First-principles data

Task: estimate the DFT-PBE result for Nb4TiN5 (I4/mmm, No. 139).
Answer: formation energy from the elements -1.1 eV atom⁻¹

Task: estimate the DFT-PBEsol result for the (11-20) surface of KLuF4 (R-3m) (5.8 Å film) (remark: doubtful).
Answer: ionization potential (IP) 7.7 eV

Task: estimate the DFT-PBEsol result for Sb replacing Si (site 5 of 5) in Si4C (I-4m2, No. 119) (doped with 2.5% antimony).
Answer: mean density of states in a window of roughly ±0.4 eV centred on E_F 0.128 states/eV per atom

Q: What does DFT (LDA) give for Ti2CN (P-3m1, No. 164)?
A: The mean density of states in a window of roughly ±0.2 eV centred on E_F is 0.437 states/eV per atom and the average Fermi velocity is 3.662 10⁵ m/s.

Q: What does DFT (LDA) give for the (11-20) surface of B3P2Sb (P3m1) (8.5 Å film)?
A: The calculated minimum direct band gap is 0.358 eV.

Q: What does DFT-PBEsol give for the (100) surface plane of GeSiO4 (Cmmm, No. 65) (9.2 Å thick film)?
A: The electron affinity (EA) is 5.1 eV.

Q: What does DFT-PBEsol give for the (010) surface plane of Si3Ge (Cc, No. 9) (H-passivated thin film, t = 6.7 Å)?
A: The ionization potential (IP) is 4.2 eV.

Q: What does DFT-PBE give for the (110) surface plane of β-LiPb (7.4 Å thick film)?
A: The mean density of states in a window of roughly ±0.2 eV centred on E_F is 0.428 states/eV per atom.

Task: estimate the PBE+D3(BJ) result for neutral antisite Zr on the Hf sublattice in Hf2ZrS6 (R-3, No. 148) (supercell of 36 atoms).
Answer: average displacement of first-nearest-neighbor atoms away from the defect site 0.019 Å and largest displacement of a host atom 0.021 Å

Q: What does PBE+D3(BJ) give for the (100) surface plane of rutile germania (11.1 Å thick film)?
A: The electron affinity (EA) is 6.2 eV.

Q: What does DFT-r2SCAN give for the (100) surface plane of Al5P2As3 (Imm2, No. 44) (7.9 Å thick film)?
A: The electron affinity (EA) is 4.2 eV.

Task: estimate the SevenNet-l3i5 (machine-learned potential) result for neutral antisite Ga on the In sublattice in InGaO3 (R3c, No. 161) (40-atom cell, μ_i = μ_i(pure element)).
Answer: defect formation energy -0.4 eV

Task: estimate the DFT-PBEsol result for PbSi4C5 (I-4, No. 82).
Answer: calculated largest spacing between adjacent energy levels near the Fermi level 1.840 eV and calculated HOMO-LUMO gap 1.840 eV

Q: What does DFT (LDA) give for the (010) surface plane of CdHg2Zn2Te5 (Cm, No. 8) (4.4 Å thick film)?
A: The average distance from each atom to its closest neighbor is 2.605 Å, the separation of the film's two opposite outermost atomic planes is 3.160 Å and the min. internuclear distance is 2.523 Å.

Task: estimate the AM05 result for O replacing C (site 1 of 2) in HfTa2C3 (C2/m, No. 12) (on 1 of 15 sublattice sites).
Answer: mean density of states in a window of roughly ±0.4 eV centred on E_F 0.272 states/eV per atom

Q: What does DFT-PBE give for the (11-20) surface plane of YScAlN3 (P3m1, No. 156) (9.5 Å thick film)?
A: The ionization potential (IP) is 2.9 eV.

Q: What does RPBE give for the (001) surface plane of rock salt niobium monocarbide (11.1 Å thick film)?
A: The calculated band gap E_g is 0.0 eV.
Experimentally, bulk NbC (Fm-3m) has a band gap of 0 eV (a metal, no gap).

Q: What does BLYP give for Na2TaNbO6 (R3, No. 146) (remark: doubtful: it includes the strain energy of another functional's geometry)?
A: The formation energy from the elements is -2.7 eV atom⁻¹.

Q: What does DFT-PBEsol give for the (110) surface of Mg2SnZnO4 (I4mm) (4.3 Å film)?
A: The ionization potential (IP) is 4.8 eV.

Q: What does DFT-PBE give for NaLi3Cl4 (Pm-3m)?
A: The density is 2.037 g cm⁻³, the average distance from each atom to its closest neighbor is 2.664 Å, the lattice parameter along the a axis is 5.329 Å, the mean bond length at the Na site for 6-fold coordination is 2.664 Å and the mean bond length at the Li site for 6-fold coordination is 2.664 Å.

Q: What does AM05 give for TiMo3C4 (P-6m2)?
A: The mean density of states in a window of roughly ±0.4 eV centred on E_F is 0.648 states/eV per atom and the largest local spin magnetic moment μ_spin is 0.000 μ_B.

Q: What does PBEsol+D3 give for Ga6AsP4N (P1, No. 1)?
A: The cell volume per atom is 19 Å³/atom.

Task: estimate the DFT-PBE result for the (11-20) surface plane of wurtzite indium(III) arsenide (6.5 Å thick film).
Answer: ionization potential (IP) 5.2 eV
Experiment gives InAs (F-43m) an ionisation energy of 5.3 eV (photoemission threshold).

Task: estimate the non-SCC DFTB+LJ (tight binding) result for a neutral vacant Mo site in a sheet of molybdenum disulphide (supercell of 36 atoms at an in-plane biaxial strain of +1.2%).
Answer: calculated HOMO-LUMO gap 1.013 eV